Compound	Space group	System	observed	Theory	Magnetization M [μB per atom]
TaZrMoS6	-	2D form, at the lattice parameters of MoZrTaSe6	-	GGA-PBE	0.3
MoVSeTe3	P3m1	-	-	rev-vdW-DF2	0.1
L12 FePd3	-	biaxially strained by +2.4% in the (001) plane	unstrained FePd3 (Pm-3m): saturation moment per atom = 1.147 μB (experimental moment per unit cell)	GGA-PBEsol	1.1
orthorhombic MgAgCoSb	Pmn2_1	-	-	GGA-PBEsol	0.0